When hafnium zirconium tin oxide (HfZr₂SnO₈) in P4̄2m is calculated with DFT (PBEsol), the elastic constant C33 is 359.4 GPa, the elastic constant C44 is 35.40 GPa, the Hill-averaged Poisson ratio is 0.387, the isotropic aggregate VP is 6.303 km/s, the transverse wave speed cT in a polycrystalline solid is 2.709 km/s and the θD from the mean sound velocity is 409.0 K.
We ran r2SCAN meta-GGA on BaBiO2I in I4mm (+4.5% shear strain between [100] and [001]) and found that its theoretical energy band gap is 2.38 eV.
We ran DFT (PBEsol) on Sr₃SSe₂ in Immm and found that its formation enthalpy is -2.10 eV/atom.
We ran HSE06 hybrid DFT on indium gallium phosphide (InGa₃P₄) in Pm (at 3 GPa) and found that its longest center-to-vertex distance in the In coordination polyhedron is 2.507 angstrom and its ΔV/V is -3.365 %.
We ran GFN1-xTB (tight binding) on InB3N4 in P-43m and found that its mean atomic volume is 8.2 Å³ per atom.
When Al₂PAs in R3̄m is calculated with PET-OMat-S (machine-learned potential), the mean atomic volume is 17.5 Å³ per atom.
When B1 lithium chloride is calculated with DFT-LDA, the average electron effective mass is 0.42 m_e.
When scandium silver copper boride (Sc₂Ag₄Cu₂B) in I4/mmm (lattice parameters set to Sc₂Rh₄Cu₂B values) is calculated with r2SCAN meta-GGA, the mean NN distance is 2.206 angstrom and the mean first-shell distance at the Ag site is 2.121 angstrom.
We ran HSE06 hybrid DFT on molybdenum cobalt silicide (MoCoSi) in P6̄2m and found that its theoretical energy band gap is 0.00 eV.
When yttrium zirconium phosphide (YZrP₂) in R3̄m is calculated with PET-OMAD-S (machine-learned potential), the lowest Γ-point phonon frequency excluding acoustic modes (imaginary reported as negative) is 149.6 cm⁻¹.
When the Ba-Mg-Cu compound BaMg₂Cu₂ in I4/mmm is calculated with HSE12s, the lowest Γ-point phonon frequency excluding acoustic modes (imaginary reported as negative) is 87.43 cm⁻¹.
We ran r2SCAN+SOC on the Ti-Nb compound TiNb in Pm3̄m and found that its near-Fermi-level density of states (DOS, window half-width ≈ 0.2 eV) is 1.965 states/eV per atom.
We ran HSE06 hybrid DFT on Cd2HgO3 in R-3m and found that its mean atomic volume is 15.2 Å³ per atom.
We ran optB88-vdW on NbTe2 in R3m (remark: without LO-TO splitting) and found that its highest-frequency Γ mode without LO–TO splitting is 225 cm⁻¹. As measured, NbTe2 (monoclinic distorted 1T, C2/m) has a highest zone-centre phonon of 254.1 cm⁻¹ (Raman spectroscopy).
When Al₂B₂P₃As in P3m1 is calculated with DFT (PBEsol), the near-Fermi-level density of states (DOS, window half-width ≈ 0.2 eV) is 0.086 states/eV per atom, the polycrystalline shear modulus in the Voigt-Reuss-Hill approximation is 54.02 GPa, the Young's modulus E in the Hill approximation is 137.7 GPa, the elastic constant C11 is 166.8 GPa, the elastic constant C12 is 61.02 GPa and the elastic constant C13 is 47.05 GPa.
We ran AM05 on KRuF₆ (potassium hexafluororuthenate(V)) in R3̄ (remark: doubtful: it relaxed to a cell whose proportions differ from the given one's by over 8%) and found that its theoretical energy band gap is 1.10 eV.
When the Ta-Cr-Ir compound Ta₂CrIr in P4/mmm (under biaxial strain of -3.6% in the (001) plane) is calculated with PBEsol+DMFT, the largest long-lived d-shell local moment in the paramagnetic state is 0.073 μB, the largest instantaneous d-shell magnetic moment is 1.742 μB and the m*/m_band is 1.054.
When the Fe-Co-Ir compound Fe₂CoIr₆ in P3̄1m is calculated with DFT-LDA, the mean atomic volume is 12.9 Å³ per atom.
We ran DFT (PBEsol) on Sr2RuHgO6 in C2/m (on the lattice of Sr2RuZnO6) and found that its near-Fermi-level density of states (DOS, window half-width ≈ 0.2 eV) is 0.428 states/eV per atom, its spin polarization around the Fermi energy is 92.66 % and its maximum site-projected spin moment is 1.040 μB.
When magnesium vanadium oxide (Mg₃VO₄) in P2/c (under biaxial strain of -3.6% in the (100) plane) is calculated with r2SCAN+rVV10, the mean atomic volume is 8.9 Å³ per atom.
We ran MS1 on the Au-Ag-Al compound Au₂AgAl in P4/mmm and found that its near-Fermi-level density of states (DOS, window half-width ≈ 0.2 eV) is 0.263 states/eV per atom.
When molybdenum tantalum niobium carbide (MoTa₂NbC₄) in P4/mmm is calculated with r2SCAN meta-GGA, the mean atomic volume is 11.0 Å³ per atom.
When MgTiAuPd in F-43m is calculated with r2SCAN meta-GGA, the theoretical density is 9.528 g/cm³, the mean NN distance is 2.770 angstrom, the lattice parameter a is 6.397 angstrom and the mean distance between the palladium site and the 8 closest atoms is 2.770 angstrom.
We ran WC on barium ruthenium hydride (Ba₂RuH₆) in Fm3̄m and found that its hole conductivity effective mass (directional harmonic mean) is 4.740 m_e.